formula; symmetry; case; theory; remark; result; measured
ordered Si0.5Sn0.5; C2/m, #12; -; LDA; -; volume 26.0 Å³ per atom; -
AlNaSi; P4/nmm, #129; -; r²SCAN; -; formation energy -0.15 eV per atom; -
half-Heusler HfNiSi; -; -; r²SCAN; -; "hole mass (harmonic mean over directions) 0.623 m_e; shear modulus (Hill average) 98.51 GPa; Young's modulus (Hill average) 247.1 GPa; elastic constant C11 299.2 GPa; elastic constant C12 101.7 GPa"; -
θ-CuGa2; -; -1.5% biaxial strain in the (001) plane; r²SCAN; -; lowest optical phonon at the zone centre (negative if imaginary) 76.76 cm⁻¹; -
YZn; Pm-3m, #221; on the lattice of YCu; PBEsol; -; computed band gap 0.00 eV; unstrained YZn (Pm-3m): band gap 0 eV (a metal, no gap)
C2Fe3Ge; P63/mmc, #194; -; PBEsol; -; volume 9.6 Å³ per atom; -
MoSTe; R3m, #160; +1.5% biaxial strain in the (0001) plane; GW (G0W0 from PBE); -; computed band gap 0.62 eV; -
AlB6P7; Fmm2, #42; -; PBE+D3(BJ); -; density of states within about 0.4 eV of the Fermi level 0.074 states/eV per atom; -
Co3Ge2; P-6m2, #187; -; LDA; doubtful; formation energy -0.21 eV per atom; -
ordered Co2Ge0.5Sn0.5; P-6m2, #187; at 7.5 GPa; PBEsol; -; density of states within about 0.2 eV of the Fermi level 1.208 states/eV per atom; -
As2Cl2PtZr; P2/m, #10; at 3 GPa; PBE+D3(BJ); -; volume 19.9 Å³ per atom; -
Co3GeSi2Ti3; P-6, #174; -; SevenNet-0 (machine-learned potential); -; "shear modulus (Hill average) 51.25 GPa; Young's modulus (Hill average) 139.5 GPa; elastic constant C11 219.8 GPa; elastic constant C12 127.8 GPa; elastic constant C13 145.3 GPa; elastic constant C33 229.5 GPa"; -
N2NbZr; P-6m2, #187; +3% biaxial strain in the (0001) plane; SevenNet-l3i5 (machine-learned potential); -; "energy relative to the unstrained cell 31.54 meV/atom; mean in-plane stress, positive in tension 13.90 GPa"; -
MoN2Zr; P-6m2, #187; -2% biaxial strain in the (10-10) plane; r²SCAN; doubtful; mean Fermi velocity 2.660 10⁵ m/s; -
Au3In4Sn2; P-3m1; -; r²SCAN; -; computed band gap 0.00 eV; -
CuGa8Y2; P4/mmm, #123; +1% uniaxial strain along [100]; PBE; -; volume 19.0 Å³ per atom; -
ordered BaZr0.5Ti0.5O3; P4mm, #99; +2% uniaxial strain along [100]; LDA; -; "lattice constant c 4.101 Å; density 6.298 g/cm³; mean distance to the nearest neighbour 2.119 Å; shortest distance from Ti to its first shell of neighbours 1.804 Å; longest distance from Ti to its first shell of neighbours 1.966 Å; mean transverse strain -0.530 %"; -
C3Ge2HfSi4; R3m, #160; -; rev-vdW-DF2; -; density of states within about 0.2 eV of the Fermi level 0.316 states/eV per atom; -
zinc germanium phosphide (ZnGeP2); Pna21, #33; -; PBE+D3; -; volume 20.4 Å³ per atom; ZnGeP2 (I-42d): volume 20.05 Å³/atom (diffraction)
B2 rhodium aluminide; Pm-3m, #221; -; r²SCAN; -; formation energy -1.17 eV per atom; formation enthalpy -212.7 kJ/mol (powder, direct synthesis calorimetry)
WTaIrPt; Pmm2; -; r²SCAN; -; longest distance from Ta to its first shell of neighbours 2.863 Å; -
ordered LiTa0.5Nb0.5O3; R3, #146; +1.5% biaxial strain in the (11-20) plane; PBE; -; volume 11.1 Å³ per atom; -
triiron silicide (Fe3Si); Pm-3n, #223; -; PBEsol; -; "density 7.414 g/cm³; mean distance to the nearest neighbour 2.286 Å; lattice constant a 4.442 Å; mean distance from the Fe site to its 14 nearest neighbours 2.581 Å"; Fe3Si (gupeiite, Fm-3m): density 7.15 g/cm³
ordered Sr0.5Ca0.5TiO3; Cmmm, #65; -; PBE; -; volume 11.9 Å³ per atom; -
cesium hexabromoselenate (Cs2SeBr6); Fm-3m, #225; -; PBEsol; -; "Poisson's ratio (Hill average) 0.259; longitudinal speed of sound in a polycrystal 2.134 km/s; transverse speed of sound in a polycrystal 1.217 km/s; elastic Debye temperature 124.5 K"; -
RbYAl8; C2/m; +1.5% biaxial strain in the (010) plane, other dimensions held; LDA; -; "energy relative to the unstrained cell 4.306 meV/atom; mean in-plane stress, positive in tension 2.165 GPa"; -
CaO6SnTi2; Pmm2, #25; -; MACE-MPA-0 (machine-learned potential); -; formation energy -2.90 eV per atom; -
ordered In0.25Ga0.75Te0.25Se0.75; P3m1, #156; -; PBE+D3(BJ); -; volume 27.1 Å³ per atom; -
PtCu; P4/mmm; -; PBE; -; "density of states within about 0.2 eV of the Fermi level 0.883 states/eV per atom; mean Fermi velocity 4.037 10⁵ m/s"; -
cubic barium zirconate; -; -; PBE; -; "lowest optical phonon at the zone centre (negative if imaginary) 97.57 cm⁻¹; mean electronic relative permittivity 4.875"; electronic permittivity 4
F6GeKNa; F-43m, #216; -; PBE; doubtful; lowest optical phonon at the zone centre (negative if imaginary) 16.12 cm⁻¹; -
platinum (Pt); Fm-3m, #225; -; EAM (force field); -; bulk modulus 281 GPa; bulk modulus 278 GPa